DFT results

YB12 (Fm-3m)
functional: r²SCAN
lattice constant a: 7.489 Å
measured: a = 7.5 Å (diffraction)

single molybdenum adatom at the B-type step edge, with its triangular microfacet, on rhodium (111)
functional: transition-state theory on PBEsol
remark: the same calculation in r2SCAN+rVV10 missed its lab check on barriers; the adatom is metastable, as it's lower once it enters or rearranges the surface
rate per path of hopping along the step's foot (25 °C): 680 s⁻¹
rate per path of hopping along the step's foot (100 °C): 52000 s⁻¹
rate per path of hopping along the step's foot (250 °C): 7.3e+06 s⁻¹
rate per path of hopping along the step's foot (400 °C): 1.1e+08 s⁻¹

TiO2 glass, reaction Ti-O + H2O → Ti-OH + H-O of one molecule with one Ti-O bond, for one representative 2.02 Å Ti–O bond, attacked Ti coordinated by 6 O, leaving O by 3 Ti, at 101° and 138° to the breaking bond
functional: r²SCAN on r²SCAN+rVV10 geometries
remark: the same calculation in r2SCAN+rVV10 missed its lab check on reaction energies; a learned potential made the glass; other bonds change too; the search is unsure in glasses with a metal; the attacked bond doesn't fully break
reaction energy (from the free gas and the empty glass, negative if favourable): 1.00 eV

clean Ru(0001) surface, reaction Hf(MeCp)2Me(OMe) → Hf(MeCp)2(OMe)* + Me* (Hf(MeCp)2Me(OMe) = methoxo(methyl)bis(methylcyclopentadienyl)hafnium) at a full inhibitor layer of 3-hexyne (bound by hexyne → C6H9* + ½ H2; 3.2 per nm²), less one molecule per cell,, surface cell area 1.57 nm², p = 10 Pa
functional: transition-state theory on optB88-vdW//r²SCAN+rVV10
remark: not checked against measurements; an unconfirmed saddle; with estimated vibrations
log10 of the rate constant of the reaction from the adsorbed state in s⁻¹ (250 °C): -5.6

In-Ga-Zn oxide (amorphous, 2:1:1 metal atomic ratio), In atom (bonded to 5 O; 3.24 Å from the defect) at an O vacancy (charge 0; the missing O was bonded to 1 In and 2 Ga; nearest metals Ga at 1.6 Å, Ga at 1.6 Å, In at 2.1 Å, Zn at 3.2 Å and In at 3.2 Å)
functional: r²SCAN
remark: such values missed their lab check, which had only other elements; a learned potential made the glass
quadrupole coupling C_Q of ¹¹⁵In: 202 MHz
field-gradient asymmetry η: 0.67

Mo(CO)6 on O-precovered Mo(110) (4.6 O/nm²), slab cell with a surface area of 1.75 nm²
functional: rev-vdW-DF2
shortest bond from adsorbate Mo to surface Mo: 2.86 Å
shortest bond from adsorbate C to surface Mo: 2.13 Å
shortest bond from adsorbate O to surface Mo: 2.09 Å
longest Mo-C bond length within the adsorbate: 2.16 Å
longest C-O bond length within the adsorbate: 1.36 Å

elementary step CH2CHCH* → CHCHCH* + H* at the Al/Ir-terminated (110) surface of IrAl
functional: r²SCAN+rVV10//rev-vdW-DF2
remark: not checked against measurements
reaction energy (each species adsorbed separately): -0.50 eV

amorphous indium gallium zinc oxide (In:Ga:Zn = 10:1:1 in atomic ratio) with interstitial oxygen, site hosting a peroxo group at defect charge 0, one O having In and Ga neighbors at 2.12 and 2.15 Å respectively, its partner two In at 2.17 and 2.18 Å
functional: r²SCAN
remark: a learned potential made the glass; not checked against measurements, and a related check on crystals missed; the RPA puts such levels lower in energy; one site in one model
transition level below conduction band (0/-2): 0.54 eV

second transition state for Si–O bond cleavage in SiF3-OSiH3 (SiO2 cluster model) by HF in aqueous solution, 3 further explicit waters, etchant at 1 mol/L, associative path; at this point: Si-O forms and H transfer
functional: ωB97M-V/SMD//B3LYP-D4
Si-O Wiberg bond order (bond to the leaving group): 0.61
intrinsic atomic orbital charge on the central Si: 2.04 e
intrinsic atomic orbital charge on the leaving O: -0.99 e
Si-O Wiberg bond order (forming bond): 0.06

isolated platinum adatom on the clean (0001) face of alpha-phase Al2O3
functional: GGA-PBEsol
remark: the same calculation in r2SCAN+rVV10 missed its lab check on metal adatoms
adsorption energy from the free atom (negative if bound): -2.536 eV

hydroxylated monoclinic HfO2(-111), with 2.3 terminal OH and 2.3 bridging OH per nm², surface Hf atom (bonded to 6 O, and to F of the adsorbate; 1.9 Å below the adsorbate-free surface's top heavy atom) beside intact adsorbed CF4, coverage 0.76 per nm²
functional: r²SCAN ΔSCF on r²SCAN+rVV10 geometries
remark: its lab check passed, but had no case like this; its calibration, in a metal, may not carry over; less sure for a transition metal in a compound
core-level Hf 4f7/2 binding energy (from the vacuum level of the adsorbate-free surface, calibrated to one measured line): 21.54 eV

a-Si3N4 with an areal density of 4.3 per nm² for NH2 and 4.3 per nm² for NH, RuO4 adsorbed, in-plane cell area 1.16 nm²
functional: transition-state theory on rev-vdW-DF2//r²SCAN+rVV10
remark: not checked against measurements; an electron probably moves on adsorption; its electronic state is in doubt; one patch of a glass that a learned potential made; the slab has a lower form
Arrhenius activation energy of molecular desorption (250 °C): 0.59 eV
log10 of the rate constant of molecular desorption in s⁻¹ (150 °C): 10.8
log10 of the rate constant of molecular desorption in s⁻¹ (250 °C): 12.2
log10 of the rate constant of molecular desorption in s⁻¹ (350 °C): 13.1

gas-phase protolysis Ru(C2H5)Cp(CO)2 + HN(CH3)2 → Ru(N(CH3)2)Cp(CO)2 + C2H6
functional: transition-state theory with Eckart tunneling on PBE0-D3(BJ)//ωB97X-D3(BJ)
remark: the same calculation in ωB97M-V missed its lab check on rates
log10 of the rate constant in cm³ molecule⁻¹ s⁻¹ (100 °C, high-pressure limit): -44.1
log10 of the rate constant in cm³ molecule⁻¹ s⁻¹ (200 °C, high-pressure limit): -38.2
log10 of the rate constant in cm³ molecule⁻¹ s⁻¹ (300 °C, high-pressure limit): -34.2
log10 of the rate constant in cm³ molecule⁻¹ s⁻¹ (400 °C, high-pressure limit): -31.3

clean W(110) surface, (cyclopentadienyl)tris(dimethylamido)hafnium adsorbed on a full inhibitor layer of benzotriazole (bound by benzotriazole → C6H5N3*; 2.0 per nm²), less one molecule per cell,, surface cell area 1.48 nm², p = 10 Pa
functional: transition-state theory on optB88-vdW//r²SCAN+rVV10
remark: not checked against measurements; with estimated vibrations
log10 of the equilibrium fractional coverage by the intact molecule, ignoring reactions (250 °C): -0.3

bare Mo(110) versus amorphous HfO2 with 6.7 F per nm², initial uptake of MoF6 with no inhibitor, under 10 Pa of precursor
functional: transition-state theory on r²SCAN+rVV10 (no better than guessing on published processes)
remark: this method missed its lab check on sticking probabilities; first steps on ideal surfaces, not a film's selectivity; one patch of a glass that a learned potential made; the limits are for a further step that takes 1 s or no time; the slab has a lower form; this approach missed its lab check on selectivity; uptake on Mo(110) may be too high
lower limit of log10 of the uptake rate on Mo(110) over that on fluorinated HfO2 (550 °C): 0.0
upper limit of log10 of the uptake rate on Mo(110) over that on fluorinated HfO2 (550 °C): 2.5

the reaction CH4* → CH3* + H* on Hf/N-terminated HfN(100)
functional: harmonic transition-state theory on optB88-vdW//rev-vdW-DF2
remark: the same calculation in rev-vdW-DF2 missed its lab check on barriers
log10 of the reaction probability per collision from the gas (300 °C): -10.2